Task: estimate the PBE result for ordered Sc0.5Ga0.5N in P4/mmm, tetragonal (at 6 GPa).
Answer: cell parameter a 3.088 Å, lattice parameter c 4.396 Å, mass per unit volume 5.652 g/cm3, mean NN distance 2.184 Å, d_min(Ga–first shell) 2.184 Å and largest Ga–ligand distance in the first coordination shell 2.198 Å

Q: What does r²SCAN give for NaCu4CrF12 in Cmmm, orthorhombic?
A: The highest spin moment of any atom is 2.880 μB.

Q: What does RPBE give for L10 PtPd in P4/mmm?
A: The calculated energy gap is 0.0 eV.

Task: estimate the PET-OMat-S (machine-learned potential) result for Rb3Cl2Br in P-3m1.
Answer: ΔH_f -2.0 eV per atom

Task: estimate the PBEsol result for FeCo2 in C2/m, monoclinic (-0.75% uniaxial strain along [001]).
Answer: magnetic moment per atom 1.9 Bohr magnetons per atom

Q: What does PBEsol give for GdAgGe in P-62m, hexagonal?
A: The cell parameter a is 7.083 Å, the lattice parameter c is 4.212 Å, the mass per unit volume is 9.194 g/cm3, the mean NN distance is 2.797 Å, the d_min(Ag–first shell) is 2.711 Å and the largest Ag–ligand distance in the first coordination shell is 3.327 Å.
Experimentally, it has a = 7.165, c = 4.234 Å (diffraction).

Q: What does PBEsol give for CuPt-ordered Ga0.5Al0.5As?
A: The lowest q = 0 optical phonon frequency ν_opt (minus sign if imaginary) is 62.66 cm⁻¹.

Task: estimate the LDA result for La2S3 in Pnma, orthorhombic (+1% biaxial strain in the (001) plane).
Answer: largest La–ligand distance in the first coordination shell 3.112 Å and (001) out-of-plane strain -0.859 %